Computed values

crystal, space group, case, theory, remark, result, measured
Al₂GaNAs₂, No. 156, -, PET-OMat-S (machine-learned potential), -, bulk modulus 75 GPa, -
W₄SSe₇, No. 156, -, PBE0@PBE, -, computed band gap 1.80 eV, -
FeSbS₄, No. 8, shear strain of +4.5% between the [010] and [001] directions, DFT-LDA, -, magnetic moment 0.00 μB/atom, -
La₂FeAlO₆, No. 123, -, r²SCAN, -, density of states within about 0.2 eV of the Fermi level 0.232 states/eV per atom; spin polarisation near the Fermi level -52.68 %, -
Sb₆SSe₄Te₄, -, nanosheet, r²SCAN, doubtful, ionization potential 5.44 eV, -
TiNiGe, Pnma, -, r²SCAN, -, volume 13.7 Å³/atom, -
BaAg₂O₂, No. 141, in the unit cell of SrAg₂O₂, r²SCAN, -, computed smallest direct gap 2.321 eV, -
cubic fluorite SnO₂, -, in the unit cell of ZrO₂, PET-OMat-S (machine-learned potential), without LO-TO splitting, highest zone-center phonon 519 cm-1, "unstrained SnO2 (rutile, P42/mnm): highest zone-centre phonon 779.2 cm⁻¹ (powder, Raman)"
MgSiN₂, No. 160, -, PW91, -, computed band gap 1.34 eV, "MgSiN2 (wurtzite-type superstructure, orthorhombic, Pna21): band gap 5.6 eV (powder, X-ray absorption and emission spectroscopy)"
GeSe, -, "nanosheet, biaxial in-plane strain ε = +3%", HSEsol, -, computed smallest direct gap 1.522 eV, -
InAlAsSb, No. 25, in the unit cell of InGaAsSb, GGA-PBEsol, -, shear modulus (Hill average) 27.25 GPa; Young's modulus (Hill average) 70.23 GPa, -
Ca₂SnO₄, No. 55, -1% [001] uniaxial strain, r²SCAN, -, volume 13.0 Å³/atom, unstrained Ca2SnO4 (Pbam): volume 13.02 Å³/atom (diffraction)
CsSi₃VO₉, No. 188, -, PBE+U, -, formation energy -2.90 eV/atom, -
alpha-Sn, No. 227, -, GGA-PBE, -, Poisson's ratio (Hill average) 0.261; Vickers hardness (empirical estimate) 3.106 GPa; longitudinal speed of sound in a polycrystal 3.448 km/s; transverse speed of sound in a polycrystal 1.961 km/s; elastic Debye temperature 195.0 K, "Debye temperature 210 K (gray); Sn (I41/amd): Poisson's ratio 0.36, Vickers hardness 5 kgf/mm², longitudinal speed of sound 3400 m/s (298 K, approximate typical value), transverse speed of sound 1.67 km/s (polycrystal, 295 K)"
Ag₃In, No. 164, "(0001) biaxial strain, ε = -2.4%", r²SCAN, -, lowest optical phonon at the zone centre (negative if imaginary) 43.45 cm⁻¹, -
MgCdTe2, P3m1, at 2 GPa, HSE06@PBE, -, computed smallest direct gap 2.281 eV, -